C14H14N4O6 [P-1], at 1 GPa
functional: DFT (LDA)
effective mass of electrons: 3.81 m0

Hf₈Ni₄As₃P [Cm], +1.5% biaxial strain parallel to (001)
functional: DFT-PBEsol
calculated bandgap energy: 0.00 eV

Fe₃Pd₂Ni [Imma], +1.6% biaxial strain parallel to (001)
functional: DFT-PBEsol
unit-cell edge length a: 3.713 Å
b lattice parameter: 7.479 Å
c-axis lattice parameter: 10.87 Å
crystal density: 9.664 g/cm3
nearest-neighbor distance averaged over all atoms: 2.529 Å
distance from iron to the closest atom in its first coordination shell: 2.484 Å

Ba₂UCoS₆ [Fm-3m]
functional: SevenNet-l3i5 (machine-learned potential)
remark: without LO-TO splitting
highest Γ-point phonon frequency: 342 cm-1

Fe₅Te₄ [I4/m]
functional: MACE-MPA-0 (machine-learned potential)
bulk modulus B0: 53 GPa

IrF4 [Fdd2], +1% biaxial strain in the (100) plane, other dimensions held
functional: DFT-HSE06
highest spin magnetic moment among all atomic sites: 0.738 Bohr magnetons

Pt3Ni5Ge3Si5 [Cm]
functional: PET-OMat-S (machine-learned potential)
min. optical phonon freq. at Γ (imag. as negative): 75.16 cm-1

RbBiV₂O₆ [I-42m]
functional: DFT-PBEsol
remark: doubtful
ΔEf: -2.01 eV per atom

Co₃Ge₂Te₂ [R-3m]
functional: MACE-MPA-0 (machine-learned potential)
remark: doubtful: it relaxed to a cell whose proportions differ from the given one's by over 8%
Voigt–Reuss–Hill shear modulus: 40.91 GPa
isotropic Young's modulus in the Voigt–Reuss–Hill (VRH) scheme: 103.0 GPa
elastic constant C11: 155.1 GPa
elastic constant C12: 66.85 GPa
elastic constant C13: 50.93 GPa
elastic constant C33: 66.06 GPa

Ti₄CrMoCo₂ [P4/mmm]
functional: PET-OMat-S (machine-learned potential)
elastic constant C44: 53.39 GPa
isotropic Poisson ratio (VRH): 0.332
longitudinal wave velocity of the polycrystalline aggregate: 5.877 km/s
S-wave velocity of the polycrystalline material: 2.946 km/s
elastic-constant Debye temperature TD: 407.3 K

RuSbP [Pmn2₁]
functional: SevenNet-l3i5 (machine-learned potential)
min. optical phonon freq. at Γ (imag. as negative): 78.56 cm-1

C15 NbCr₂ [Fd-3m], at 3 GPa
functional: DFT-r2SCAN
mean atomic volume: 13.5 A^3/atom
experiment: NbCr2 (Fd-3m) at ambient pressure: volume = 14.13 Å³/atom (diffraction)

C₅H₄Br₂OS₂ [C2/c], at 1 GPa
functional: r2SCAN+D3(BJ)
remark: doubtful: the result may have an error that comes from the set-up or the analysis
effective mass of electrons: 1.47 m0

SiC₂N₄ [Pn-3m], +1% biaxial strain parallel to (001)
functional: WC
remark: doubtful
hole effective mass (harmonic mean over directions): 0.845 m0

Mo₃WO₁₂ [Cm]
functional: SOGGA11
remark: doubtful
effective mass of electrons: 0.94 m0

SiSe₂ [Ibam], at 2 GPa
functional: HSE06+D3
calculated smallest direct gap: 2.895 eV
median of the energy distribution of optical transitions: 7.280 eV